tetragonal CeRu₂Si₂ (space group I4/mmm, #139); MACE-MPA-0 (machine-learned potential); cell volume per atom: 17.2 Å3/atom; vs measured: volume 17.15 Å³/atom (diffraction)
α-GeTe; PET-MAD-S 1.6 (machine-learned potential); min. optical phonon freq. at Γ (imag. as negative): 111.2 cm-1
1T-PtSe₂, at 2 GPa; PBE+D3(BJ); unit-cell parameter a: 3.759 angstrom; cell parameter along the c axis: 4.712 angstrom; ρ: 10.17 g cm⁻³; mean nearest-neighbour (NN) spacing: 2.518 angstrom; d_min(Pt–first shell): 2.518 angstrom; longest Pt bond length in the first coordination shell: 2.518 angstrom; vs measured: PtSe2 (CdI2 type, P-3m1) at ambient pressure: a = 3.732, c = 5.072 Å; PtSe2 (P-3m1) at ambient pressure: density 9.53 g/cm³
CsCl-type AuLi, +2% biaxial strain in the (111) plane; DFT-PBEsol; cell volume per atom: 14.7 Å3/atom
NiAs-type MoN (space group P6₃/mmc, #194); DFT-PBEsol; unit-cell parameter a: 2.829 angstrom; cell parameter along the c axis: 5.651 angstrom; ρ: 9.322 g cm⁻³; mean nearest-neighbour (NN) spacing: 2.160 angstrom; d_min(Mo–first shell): 2.160 angstrom; longest Mo bond length in the first coordination shell: 2.160 angstrom; vs measured: MoN (phase not stated): density 9180 kg/m³
Ba10InAl10Bi (space group Pmm2); DFT-PBEsol; DOS within ~0.4 eV of EF: 0.533 states/eV per atom
tetragonal AlInN₂ (space group I-42d, #122); DFT (LDA); relative total energy (P3m1 phase taken as zero): -98.40 meV/atom
monoclinic HfO₈Ti₂V (space group Cm, #8); DFT-PBE (remark: doubtful: it includes the strain energy of another functional's geometry); E_form: -2.98 eV/atom